Computed values

Task: estimate the r²SCAN result for CuIr7 in Fm-3m.
Answer: density of states N(E) averaged over approximately EF ± 0.4 eV 1.144 states/eV per atom

Q: What does PBEsol give for the (10-11) surface of Ta5Ni8 in R-3m (8.1 Å film)?
A: The surface energy per unit area is 2.79 J/m2.

Task: estimate the LDA result for Rh_Ti in 1T-titanium disulphide (1 in 9) (remark: doubtful: it includes the strain energy of another functional's geometry).
Answer: substitution energy E_sub 3.01 eV

Task: estimate the PBEsol result for the (10-10) surface of AlNiYb in P-62m (17.1 Å film).
Answer: electron work function 2.95 eV

Q: What does MGGAC give for ZrSnBr6 in C2/m (remark: doubtful)?
A: The direction-averaged hole mass mh (harmonic mean) is 0.453 m0.

Q: What does r²SCAN give for Co2Zr2Sc3 in C2/m?
A: The minimum nearest-neighbour distance is 2.476 Å.

Task: estimate the LDA result for a sheet of VCu2S4 in P-42m (1 layer).
Answer: electron work function 6.00 eV

As measured, undoped InSe (P63/mmc) has a band gap of 1.34 eV (single crystal, 17 K, optical absorption edge).
Task: estimate the GW (G₀W₀@PBEsol) result for a neutral Se vacancy in beta-InSe in P63/mmc (32-atom cell).
Answer: calculated maximum bandgap in the neighbourhood of the Fermi energy 0.796 eV and calculated ε(lowest unoccupied) − ε(highest occupied) 0.796 eV

Q: What does r2SCAN+D3(BJ) give for Se_I (next to 1 Bi, 4 I, 4 O and 4 Y) in a sheet of BiYO2I2 (1 in 8)?
A: The substitution energy E_sub is 2.04 eV.

Q: What does HSE06 give for Ba2Pd4SbBi3 in C222?
A: The density of states N(E) averaged over approximately EF ± 0.4 eV is 0.437 states/eV per atom.

Task: estimate the r²SCAN result for the (110) surface of ZnRh2Ge in P4/mmm (8.5 Å film).
Answer: electron work function 4.79 eV

Q: What does HISS give for O_i^0 in CuSrTeO6 in P312 (27-atom cell)?
A: The M_tot per cell is 3 μ_B and the largest on-site spin moment is 1.151 μ_B.

Q: What does r2SCAN+rVV10 give for Al_Sn (14-fold site) in Sn3Nb4 in I4/mmm (1 in 15)?
A: The density of states N(E) averaged over approximately EF ± 0.4 eV is 0.530 states/eV per atom.

Task: estimate the BEEF-vdW result for the (111) surface of Al2Ti6C in Fm-3m (18.9 Å film).
Answer: total magnetic moment per atom 0.22 μ_B/atom

Q: What does DSH give for Ba substituting for Mg in MgVI4 in R-3m (1 in 4)?
A: The calculated maximum bandgap in the neighbourhood of the Fermi energy is 4.879 eV, the calculated ε(lowest unoccupied) − ε(highest occupied) is 4.879 eV, the M_tot per cell is 12 μ_B and the largest on-site spin moment is 2.877 μ_B.

Task: estimate the BLYP result for Al3Pd2Sc3Si in P-62m.
Answer: density of states N(E) averaged over approximately EF ± 0.2 eV 0.441 states/eV per atom